Simulation summary

Q: What does GFN1-xTB (tight binding) give for hcp Rh (under 1.5 GPa) (remark: without LO-TO splitting)?
A: The top zone-centre optical mode is 185 cm-1.

Q: What does bond-order (force field) give for zinc-blende GaAs (-1.5% (110) biaxial strain) (remark: without LO-TO splitting)?
A: The top zone-centre optical mode is 313 cm-1.
In experiments on unstrained GaAs (F-43m), the highest zone-centre phonon is 269 cm⁻¹ (far-infrared ellipsometry).

Q: What does GGA-PBEsol give for a 2D sheet of C (uniaxially strained in-plane by +1%, normal to a shortest lattice vector) (remark: doubtful: the k-mesh, or the interpolation on it, may be too coarse; without LO-TO splitting)?
A: The top zone-centre optical mode is 1565 cm-1.

Task: estimate the GGA-PBEsol result for Zn4PdPtLi2 [R-3m, rhombohedral] (remark: without LO-TO splitting).
Answer: top zone-centre optical mode 417 cm-1